cubic BZO [Pm-3m, cubic] | PBEsol | length of lattice vector a 4.191 Å | density 6.240 g/cm3 | average nearest-neighbor distance ⟨d<sub>NN</sub>⟩ 2.269 Å | distance from zirconium to the closest atom in its first coordination shell 2.095 Å | longest Zr–X distance (X = first-shell neighbor) 2.095 Å; vs observed: a = 4.181 Å (cubic perovskite), density 6.26 g/cm³ (cubic, theoretical density)
sodium nickel phosphate (NaNiPO<sub>4</sub>) [Pnma, orthorhombic] | PBE+U | net magnetization 0.00 μ_B/atom
GaAlAsSb [R3m], +2% biaxial strain in the (10-10) plane, other dimensions held | PET-MAD-S 1.6 (machine-learned potential) | energy relative to the unstrained structure 9.234 meV atom⁻¹ | mean in-plane stress (negative in compression) 2.705 GPa
Na<sub>2</sub>VMoO<sub>4</sub> [C2/m, monoclinic], +1.5% (010) biaxial strain | PBEsol (remark: doubtful) | longest Mo–X distance (X = first-shell neighbor) 2.111 Å | strain along the (010) plane normal -0.749 %
PbSi<sub>4</sub>C<sub>4</sub>Sn [P3m1, trigonal], +2.4% (0001) biaxial strain | LDA | mean atomic volume 14.7 Å³/atom
CdMnSSe [R3m, rhombohedral] | LDA (remark: not the ground state) | average v<sub>F</sub> 2.712 10⁵ m/s | largest local spin magnetic moment μ<sub>spin</sub> 4.164 μ_B
SbB<sub>7</sub>N<sub>8</sub> [Cm, monoclinic] | WC (remark: doubtful) | average DOS within approximately ±0.4 eV of the Fermi level 0.048 states/eV per atom
La<sub>2</sub>PtO<sub>4</sub> [I4/mmm, tetragonal] | SCAN (remark: doubtful) | average DOS within approximately ±0.2 eV of the Fermi level 0.154 states/eV per atom
GaAlNP [P3m1, trigonal] | PBE | lowest optical-branch frequency at the BZ center (negative for an imaginary mode) 112.1 cm-1
ordered Hf<sub>1.5</sub>Zr<sub>1.5</sub>O [C2, monoclinic], -2% (001) biaxial strain | PBEsol | average DOS within approximately ±0.2 eV of the Fermi level 0.655 states/eV per atom | energy relative to the unstrained structure 12.29 meV atom⁻¹ | mean in-plane stress (negative in compression) -5.655 GPa
Al2PAs [Pm], -0.8% uniaxial strain along [010] | PBE+D3 | theoretical direct gap E<sub>g</sub>,dir 1.373 eV
zirconium silicon sulfide (ZrSiS) [P4/nmm, tetragonal] | r²SCAN | K<sub>0</sub> 133 GPa; vs observed: bulk modulus 141 GPa (tetragonal PbFCl-type, high-pressure synchrotron XRD)
Hf<sub>3</sub>VO<sub>8</sub> [Immm, orthorhombic] | PBEsol | formation energy per atom -3.27 eV per atom
L10 iron platinum [P4/mmm, tetragonal], under 10 GPa pressure | r²SCAN | mean atomic volume 13.3 Å³/atom; vs observed: FePt (P4/mmm) at ambient pressure: volume 13.70 Å³/atom (diffraction)
In2SeS, sheet | PBE (remark: without LO-TO splitting) | top zone-centre optical mode 274 cm-1
Fe<sub>2</sub>Co<sub>3</sub>Pt [Cmmm, orthorhombic], -1.6% (100) biaxial strain | PBEsol | longest Pt–X distance (X = first-shell neighbor) 2.847 Å | strain along the (100) plane normal 1.076 %
2H-silicon carbide, wurtzite starting geometry | PBEsol (remark: doubtful: it includes the strain energy of another functional's geometry) | energy relative to the R3m phase 2.32 meV atom⁻¹
germanium monoselenide (GeSe), sheet, in-plane ε<sub>xx</sub> = ε<sub>yy</sub> = -2% | PBE | lowest optical-branch frequency at the BZ center (negative for an imaginary mode) 73.72 cm-1
TiNb<sub>3</sub>O<sub>8</sub> [P2/m, monoclinic] | PET-OMat-S (machine-learned potential) | modulus of rigidity (Hill average) 102.2 GPa | E<sub>VRH</sub> 265.6 GPa | Hill-averaged Poisson ratio 0.300 | polycrystalline longitudinal sound velocity 8.223 km s⁻¹ | speed of sound (shear waves, polycrystal) 4.393 km s⁻¹ | elastic Debye temperature θ<sub>D</sub> 640.2 K
Pb<sub>2</sub>TiNbO<sub>6</sub> [P4/mmm, tetragonal] | MACE-MPA-0 (machine-learned potential) | mean atomic volume 13.3 Å³/atom
NbCoAl2 [P4/mmm] | PBEsol | mean atomic volume 14.1 Å³/atom
BiSbTe<sub>3</sub>, sheet, in-plane ε<sub>xx</sub> = ε<sub>yy</sub> = +4.5% | r²SCAN | energy relative to the unstrained structure 29.57 meV atom⁻¹ | average in-plane stress σ<sub>2D</sub> (+ tensile, − compressive) 2.948 N/m
ferrous bromide (FeBr<sub>2</sub>), sheet | PBEsol | formation energy per atom -0.54 eV per atom
CsNbWO<sub>6</sub> [Imma, orthorhombic], +1.5% (100) biaxial strain | PET-OMat-S (machine-learned potential) | energy relative to the unstrained structure 5.666 meV atom⁻¹ | mean in-plane stress (negative in compression) 3.662 GPa